Computed values

When NbPtSSe$_3$ (space group #156) is calculated with r2SCAN+D3(BJ), the K$_0$ is 43 GPa.
We ran PBEsol+D3(BJ) on CdHg$_4$SSe$_3$Te (space group #20) (under biaxial strain of -1% in the (010) plane) and found that its calculated electronic band gap is 0.00 eV.
We ran PBEsol+DMFT on C15 HfNi$_2$ (space group #227) and found that its maximum long-time d-shell magnetic moment in the paramagnetic phase is 0.043 μB, its largest instantaneous d-electron local moment is 1.049 μB and its quasiparticle mass renormalization is 1.198.
When Au$_4$ScSr$_2$YZn$_4$ (space group #12) is calculated with HISS, the density of states within about 0.4 eV of the Fermi energy is 0.555 states/eV per atom.
We ran MACE-MPA-0 (machine-learned potential) on VCoSi (space group Pnma) (+2% biaxial strain in the (010) plane) and found that its V/N is 12.2 Å^3/atom. Experiment gives unstrained VCoSi (Pnma) a volume of 12.23 Å³/atom (293 K, diffraction).
We ran WC on CaNb$_2$O$_6$Sr (space group #31) (ε_[010] = +0.75%, uniaxial) and found that its calculated electronic band gap is 0.00 eV.
When Ta7W5 (space group Cmmm) is calculated with EAM (force field) (remark: without LO-TO splitting), the highest-frequency Γ mode without LO–TO splitting is 199 cm^-1.
We ran PBEsol on Ca$_2$O$_8$SnTi$_2$ (space group #12) (ε_[001] = +1.5%, uniaxial) and found that its m$_h$* (harmonic average over directions) is 2.470 m_e, its elastic strain energy is 1.652 meV atom⁻¹ and its uniaxial stress σ (positive in tension) is 2.783 GPa.
When Sc3BiSeO5 (space group P21/m) is calculated with r2SCAN, the calculated density is 5.665 g/cc, the mean nearest-neighbor separation is 2.125 Å, the lattice constant a is 9.120 Å, the b is 3.541 Å, the unit-cell edge length c is 9.967 Å and the conventional unit cell angle β is 113.7 deg.
We ran HSE12s on ZrVCu2Sn4 (space group P4mm) and found that its density of states within about 0.2 eV of the Fermi energy is 0.320 states/eV per atom.
We ran PBEsol on FeNi$_2$Ta (space group #123) and found that its ΔE$_f$ is -0.27 eV/atom.
When CuMnZr$_2$ (space group #71) is calculated with MACE-MPA-0 (machine-learned potential), the isotropic shear modulus μ (Hill approximation) is 42.30 GPa, the VRH-averaged elastic modulus E is 111.0 GPa, the maximum phonon frequency at Γ (simulation cell) is 184.7 cm^-1, the ΔE relative to the P4/mmm ordered structure (33% unlike pairs) is 38.04 meV atom⁻¹, the VRH Poisson's ratio is 0.313 and the longitudinal wave velocity of the polycrystalline aggregate is 4.601 km s⁻¹.
When Co$_2$Fe$_2$Ni$_3$ (space group #8) (cell parameters taken from Co$_2$Pd$_2$Ni$_3$) is calculated with PBEsol, the density of states within about 0.2 eV of the Fermi energy is 1.158 states/eV per atom, the DOS spin polarization near E$_F$ is -70.62 % and the maximum site-projected spin moment is 2.785 μB.
When MgPb$_2$S$_4$Zn (space group #82) (pressurized to 1 GPa) is calculated with PBEsol, the calculated electronic band gap is 1.34 eV.
We ran HSE12+SOC on Ag$_3$Pt (space group #139) and found that its V/N is 16.8 Å^3/atom.
We ran GW (G₀W₀@r2SCAN) on Ba$_4$LiNb$_2$O$_{12}$Ta (space group #139) and found that its calculated direct band gap is 4.340 eV.
We ran HSE06 on Ga$_4$Nb$_3$O$_{16}$Ta (space group #5) (ε_[001] = -2.4%, uniaxial) and found that its calculated electronic band gap is 4.92 eV.
When AlAu$_2$Cu$_2$Ga$_3$Ta$_{16}$ (space group #97) (pressurized to 1.5 GPa) is calculated with PBEsol, the density of states within about 0.4 eV of the Fermi energy is 0.670 states/eV per atom.
When NbPd$_6$Ta (space group #11) (pressurized to 2 GPa) is calculated with PBEsol, the V/N is 14.8 Å^3/atom.
When a nanosheet of WS$_2$ (tungsten(IV) sulfide) (both in-plane lattice constants changed by +1%) is calculated with PBEsol, the E$_{vac}$ − E$_{CBM}$ is 3.99 eV.
We ran PET-MAD-S 1.6+D3(BJ) (machine-learned potential) on C$_{10}$H$_8$Br$_2$Cl$_2$N$_2$Pd (space group #2) and found that its V/N is 13.9 Å^3/atom. As measured, it has a volume of 14.00 Å³/atom (150 K, diffraction).
When Hg$_3$S$_6$Te$_2$Zn$_5$ (space group #156) (ε_[0001] = -1%, uniaxial) is calculated with Stillinger-Weber (force field), the V/N is 23.8 Å^3/atom.
When FeMn$_2$Pb (space group #123) is calculated with PBEsol, the calculated electronic band gap is 0.00 eV.
When RbLiH2Br2Cl2 (space group C2) (+2.4% strain along [010], no Poisson relaxation) is calculated with HSEsol, the calculated electronic band gap is 5.57 eV.